Simulation summary

Au₂Pd₉Sb [P4/mmm, no. 123], 197Au nuclear gamma resonance (NGR) spectrum
functional: r²SCAN
quadrupole splitting (Au): 0.20 mm/s
field gradient Vzz (Au): 1.90 ×10²¹ V/m²
field gradient's asymmetry (Au): 0.00

Rb3AuPb4 [Pmmn]
functional: r²SCAN
field gradient Vzz (Au): -38.1 ×10²¹ V/m²
field gradient's asymmetry (Au): 0.12
quadrupole coupling size (Au): 503 MHz
highest NQR line (Au): 252 MHz

double perovskite NbCoSr₂O₆ [Fm3̄m, no. 225], temperature: 600 K
functional: r²SCAN+U
four phonon percent of heat carrying phonons scattering: 28
tunnelling percent of conductivity: 19

Ir₂BaGe₂ [Fddd, no. 70], 193Ir nuclear gamma resonance (NGR) spectrum
functional: r²SCAN
quadrupole splitting (Ir): -1.68 mm/s
field gradient Vzz (Ir): -9.97 ×10²¹ V/m²
field gradient's asymmetry (Ir): 0.77

pyrochlore Y2Ti2O7 [Fd-3m], on the r2SCAN structure
functional: G0W0 and the Bethe-Salpeter equation, for the lowest exciton, which may be dark or indirect
calculated optical gap: 4.18 eV

P63/mcm Y5Ge3(0001) on R-3m GeSb2Te4(0001)
functional: r²SCAN+rVV10 with HSE06 band edges
remark: this method failed a lab check: a barrier's change between two metals on one substrate
electron barrier: 0.12 eV
hole barrier: 0.00 eV

Zn₄AuAg₃Ba₂ [P4̄m2, no. 115], 197Au nuclear gamma resonance (NGR) spectrum
functional: r²SCAN
quadrupole splitting (Au): 2.60 mm/s
field gradient Vzz (Au): 24.5 ×10²¹ V/m²
field gradient's asymmetry (Au): 0.00

beta-As₂Te₃, holes in the valence band
functional: HSE06 + spin-orbit coupling
highest power factor over relaxation time (with a coefficient of at least 100 microvolt per K, 300 K): 14 ×10¹⁰ W/(m K² s)

Pd₈Fe₂Hf [C2/m, no. 12]
functional: r²SCAN + spin-orbit coupling
orbital moments (spins along b, Hf): -0.013 μB
orbital moments (spins along b, Fe): 0.061 μB
orbital moments (spins along [0.53 0 1], Hf): -0.013 μB
orbital moments (spins along [0.53 0 1], Fe): 0.067 μB

VSr₂O₄ [C2/m, no. 12]
functional: r²SCAN+U
volume: 13.2 Å³ per atom
expt.: VSr2O4 (I4/mmm): volume 13.22 Å³/atom (diffraction)

HfO₂(010) (Pbca)/rhombohedral Sr₃P₂O₈(011̄2)
functional: r²SCAN+rVV10
interface dipole: 1.63 eV

Zn₂Ir₃Si [Cmmm, no. 65]
functional: r²SCAN
field gradient Vzz (Si): -0.39 ×10²¹ V/m²
field gradient's asymmetry (Si): 0.75

Ra₂YbB₂O₆ [C2/m, no. 12]
functional: r²SCAN
electrons per atom (filled shells, Yb 4f): 13.9

KAlP4O12 [C2/m], at 600 K
functional: r²SCAN
lattice thermal conductivity (a): 1.7 W/(m K)
lattice thermal conductivity (c): 1.7 W/(m K)

AuNiHf₄P₂ [Pm, no. 6], 197Au nuclear gamma resonance (NGR) spectrum
functional: r²SCAN
quadrupole splitting (Au): 3.41 mm/s
field gradient Vzz (Au): 28.1 ×10²¹ V/m²
field gradient's asymmetry (Au): 0.96

Ni₁₀YCa [Pmmm, no. 47]
functional: r²SCAN + spin-orbit coupling
magnetic anisotropy constant: 0.76 MJ/m³
magnetic anisotropy energy: 0.076 meV per magnetic atom
magnetic anisotropy field: 6.2 T
magnetic hardness parameter: 3.20
bound on the energy product: 19 kJ/m³

Al₂CuRh₄Cr [P4/mmm, no. 123]
functional: r²SCAN + spin-orbit coupling
orbital moments (spins along a, Cr): -0.003 μB
orbital moments (spins along c, Cr): 0.003 μB

Hf₂ON₂ [P1, no. 1], nitrogen on the oxygen site (N(O)), under growth conditions most conducive to the defect, on the 1a site at (0.22, 0.74, 0.21)
functional: r²SCAN with HSE06 band edges
remark: further charges may be stable
formation energy with Fermi level in mid gap: 0.37 eV

cubic InSb(111)A/rhombohedral ZnTiO₃(0001)
functional: r²SCAN+rVV10
interface dipole: 0.27 eV

SnHgCuAgTe₄ [I4̄, no. 82]
functional: GW (G0W0 from HSE06)
calculated band gap: 0.37 eV

Bi₄Te₅S [Cm, no. 8], electrons as charge carriers
functional: HSE06 + spin-orbit coupling
Seebeck coefficient at 600 K (doping 1e+18 per cm³): -19 μV/K

SnZn₂AuSr [Imm2, no. 44]
functional: r²SCAN
field gradient Vzz (Au): 14.5 ×10²¹ V/m²
field gradient's asymmetry (Au): 0.68

Zn₂IrBa₂ [C2/m, no. 12], 193Ir nuclear gamma resonance (NGR) spectrum
functional: r²SCAN
quadrupole splitting (Ir): 2.98 mm/s
field gradient Vzz (Ir): 18.6 ×10²¹ V/m²
field gradient's asymmetry (Ir): 0.51

Co₁₂CrV₃ [P4/mmm, no. 123]
functional: r²SCAN + spin-orbit coupling
orbital moments (spins along c, Cr): -0.001 μB

RhSrTeO₆ [P312, no. 149]
functional: r²SCAN
rms displacement along one axis at 0 K (Sr): 0.041 Å
rms displacement along one axis at 0 K (Rh): 0.031 Å
rms displacement along one axis at 0 K (Te): 0.030 Å
rms displacement along one axis at 0 K (O): 0.056 Å

CuAgF₃ [P4/mbm, no. 127]
functional: HSE06
calculated band gap: 2.77 eV

dittmarite-type KMnPO₄·H₂O
functional: r²SCAN + spin-orbit coupling
orbital moments (spins along b, Mn): 0.002 μB
orbital moments (spins along c, Mn): 0.002 μB

GaCoMnTi [Pmmm, no. 47]
functional: r²SCAN + spin-orbit coupling
magnetic anisotropy constant: 0.77 MJ/m³
magnetic anisotropy energy: 0.13 meV per magnetic atom

Ir₃Sr₂Ge [R3̄m, no. 166], 193Ir nuclear gamma resonance (NGR) spectrum
functional: r²SCAN
quadrupole splitting (Ir): -2.92 mm/s
field gradient Vzz (Ir): -18.8 ×10²¹ V/m²
field gradient's asymmetry (Ir): 0.20

IrGdGe [Pnma, no. 62]
functional: r²SCAN
quadrupole coupling size (Ir): 263 MHz
highest NQR line (Ir): 145 MHz

Au₆Ag₂Sb [C2/m, no. 12]
functional: r²SCAN
field gradient Vzz (Ag): -0.49 ×10²¹ V/m²
field gradient's asymmetry (Ag): 0.87

In₄PtRhLa₂ [Amm2, no. 38]
functional: r²SCAN
field gradient Vzz (Pt): -13.3 ×10²¹ V/m²
field gradient's asymmetry (Pt): 0.95